Calculated properties

Compound	Symmetry	expt.	Theory	Result
Br2S2U	#12	-	r2SCAN+rVV10 shifted to the HSE06 gap	589 nm refractive index for polarization 39° off the c-axis 2.09; n (λ = 589 nm, E at 18° to a) 2.22; refractive index n_b at 589 nm 2.27
C7H7Cl2CuN7	#2	volume 12.40 Å³/atom (173 K, diffraction)	r2SCAN+rVV10	cell volume per atom 11.7 Å^3/atom
TlAgCeCl6	P-31c	-	r2SCAN + spin-orbit coupling	r2SCAN band gap with spin-orbit coupling 0.50 eV
CsAmCl6	R-3m	-	r2SCAN+rVV10	valence-band separation E_v1 − E_v2 within the VBM spin channel 0.02 eV